Simulation summary

## ordered Cd0.5Zn0.5S in P-4m2
PBEsol results
lowest optical phonon at the zone centre (negative if imaginary): 44.45 cm⁻¹
mean electronic relative permittivity: 6.280
long-wavelength refractive index (mean over directions): 2.506

## ZrOsCoGa in F-43m, on the lattice of ZrFeCoGa
PBEsol results
density of states within about 0.2 eV of the Fermi level: 0.224 states/eV per atom
mean Fermi velocity: 2.752 10⁵ m/s
shear modulus (Hill average): 111.1 GPa
Young's modulus (Hill average): 298.6 GPa
elastic constant C11: 436.8 GPa
elastic constant C12: 257.5 GPa

## cubic tantalum carbide
PBEsol results
elastic constant C44: 183.8 GPa
Poisson's ratio (Hill average): 0.228
longitudinal speed of sound in a polycrystal: 6.693 km/s
transverse speed of sound in a polycrystal: 3.974 km/s
elastic Debye temperature: 589.8 K
experiment: C44 = 190 GPa (B1, single crystal, neutron data), Poisson's ratio = 0.24 (experiment of Brown et al. 1966), Debye temperature = 616 K (calorimetric, per gram-atom basis, average or preferred value, low-temperature heat capacity)

## D019 Ni3In, +4.5% (0001) biaxial strain
r²SCAN results
magnetic moment: 0.21 μB per atom

## Hg4Zn3Te7 in R3m, 29% unlike-species pairs, R3m ordering
N12 results
remark: doubtful: it includes the strain energy of another functional's geometry
formation energy: -0.24 eV per atom

## TiRhCu2 in I4/mmm
BLYP results
volume: 14.1 Å³ per atom

## NaAlGeSe4 in I-4
PBEsol results
bulk modulus: 21 GPa

## Cr3AgSe8 in C2/m
HSE06 results
magnetic moment: 0.30 μB per atom

## Cu2GaMnSe4 in C2
HSE06 results
calculated band gap: 0.00 eV

## Au6In5 in C2/m
PBEsol results
density: 12.95 g/cm³
mean distance to the nearest neighbour: 2.768 Å
lattice constant a: 29.03 Å
lattice constant b: 4.419 Å
lattice constant c: 3.525 Å
β of the conventional cell: 95.36 °

## Ba5BiSbO2 in Cm
r²SCAN results
electron effective mass: 0.81 electron masses

## ordered Mg0.5Cd0.25Zn0.25O in Pm
MACE-MPA-0+D3(BJ) (machine-learned potential) results
formation energy: -2.08 eV per atom

## HfPt2Se5Te in P3m1, lattice parameters set to VPt2Se5Te values
PBEsol results
density of states within about 0.2 eV of the Fermi level: 0.190 states/eV per atom

## Tl5HF4 in C2/m
PET-MAD-S 1.6 (machine-learned potential) results
volume: 21.1 Å³ per atom

## HfSn4S8Se2 in C2/m, +1.5% (001) biaxial strain
HSE06+D3(BJ) results
calculated smallest direct gap: 1.852 eV

## Fe2CoPt2Ni in P4mm
LDA results
density of states within about 0.2 eV of the Fermi level: 1.106 states/eV per atom
spin polarisation near the Fermi level: -66.65 %
largest spin moment on one atom: 2.836 μB

## hexagonal Co2Ge in P63/mmc
PBEsol results
lattice constant a: 3.943 Å
lattice constant c: 4.923 Å
density: 9.542 g/cm³
mean distance to the nearest neighbour: 2.338 Å
experiment: a = 3.92, c = 5 Å (NiAs type), density = 8.91 g/cm³ (hexagonal)

## Hf4RuRh in P4/mmm
PBEsol results
formation energy: -0.55 eV per atom

## Cs2KSnOF5 in I4mm
PBEsol results
lowest optical phonon at the zone centre (negative if imaginary): 30.42 cm⁻¹

## MoIrNi in P21/m
WC results
density of states within about 0.2 eV of the Fermi level: 0.763 states/eV per atom

## Hf4Zn2Sn5 in P2/m
r²SCAN results
volume: 21.1 Å³ per atom

## Cr2In2C in P63/mmc
PET-OMat-S (machine-learned potential) results
volume: 15.2 Å³ per atom

## V3Co2 in C2/c
MACE-MPA-0 (machine-learned potential) results
formation energy: -0.04 eV per atom

## C6H6Cl6FeO9Ru2 in P-1
rVV10 results
largest spin moment on one atom: 3.409 μB

## K2CdH4 in I4/mmm
PBEsol results
shear modulus (Hill average): 16.18 GPa
Young's modulus (Hill average): 40.00 GPa
elastic constant C11: 48.10 GPa
elastic constant C12: 17.20 GPa
elastic constant C13: 14.21 GPa

## Fr4CaP2 in R-3m
PET-MAD-S 1.6 (machine-learned potential) results
shear modulus (Hill average): 4.81 GPa
Young's modulus (Hill average): 12.97 GPa
elastic constant C11: 24.95 GPa
elastic constant C12: 11.05 GPa
elastic constant C13: 6.44 GPa
elastic constant C33: 31.02 GPa

## Pb7SSe5Te in R3m, +3% uniaxial strain along [0001]
r²SCAN results
volume: 30.1 Å³ per atom

## ordered Zr0.75Ti0.25S2 in P-43m
PBEsol+DMFT results
largest lasting moment of a d shell in the paramagnet: 0.036 μB
largest instantaneous moment of a d shell: 1.397 μB

## Li2RaGeSe4 in I-42m, ε_[100] = -0.8%, uniaxial
HSE06 results
calculated smallest direct gap: 2.455 eV
hole mass (harmonic mean over directions): 0.808 m_e
energy relative to the unstrained cell: 0.219 meV/atom
uniaxial stress, positive in tension: -0.314 GPa

## Ga3Al2N4Sb in Cm, +3% biaxial strain in the (001) plane, other dimensions held
PBEsol results
mean distance to the nearest neighbour: 2.044 Å
shortest distance from N to its first shell of neighbours: 1.969 Å
longest distance from N to its first shell of neighbours: 2.115 Å

## C12H10Cl2HgN2O4 in P-1, under 1.5 GPa pressure
rVV10 results
calculated smallest direct gap: 1.849 eV

## SrMg4Ge3 in P4/mmm
PBEsol results
volume: 22.3 Å³ per atom